PET-OMAD-S (machine-learned potential) run on PtSeTe (P3m1), neutral platinum antisite on the tellurium site (PtTe), 27-atom cell, from the pure elements finished: formation energy = 1.6 eV
DFT-PBEsol run on HfO4Si (I-4m2) finished: volume = 11 Å³ per atom [observed: HfO4Si (I41/amd): volume = 10.73 Å³/atom (diffraction)]
PET-OMat-S (machine-learned potential) run on AuLa2Pt3Si2Sn2 (C2) (remark: doubtful: the cell and its end members may not have kept one structure) finished: alloy formation enthalpy from the C2 parent compounds La2Pt3AuSi4 and La2Pt3AuSn4 = 86.40 meV atom⁻¹
DFT-PBE run on GeSi2N4 (P21/m), (010) surface, 4.4 Å film finished: electron affinity = 5.1 eV
PBE+D3 run on BiSbSeTe2 (R3m), sheet, 1 layer (remark: doubtful) finished: ionization potential (IP) = 5.1 eV
DFT (LDA) run on SiGe (P-3m1), neutral Ge-on-Si antisite, 36-atom cell, Si-rich (remark: doubtful: it includes the strain energy of another functional's geometry) finished: formation energy = -0.2 eV
DFT-PBE run on B2La3N3Ni2 (I4/mmm) (remark: doubtful: it includes the strain energy of another functional's geometry) finished: enthalpy of formation = -1.0 eV per atom
DFT (LDA) run on AlB4GaN6 (P3m1) finished: calculated max. energy gap near E_F = 3.059 eV, calculated HOMO-LUMO gap = 3.059 eV
DFT-PBEsol run on As2GaIn2Sb (Imm2), (100) slab, 8.8 Å film finished: electron affinity = 4.0 eV
DFT-PBEsol run on HfS3Sn (Pnma), (010) slab, 7.4 Å film finished: calculated bandgap = 1.5 eV
SevenNet-l3i5 (machine-learned potential) run on KLiO6Ta2 (Pmm2) finished: volume = 13 Å³ per atom
DFT (r2SCAN) run on GeMn2Si (P21), (001) slab, 4.6 Å film finished: D(E) averaged from about 0.2 eV below to about 0.2 eV above E_F = 0.524 states/eV per atom, electron spin polarization in an energy window around E_F = -12.96 %, maximum spin magnetic moment on a single atom = 3.216 Bohr magnetons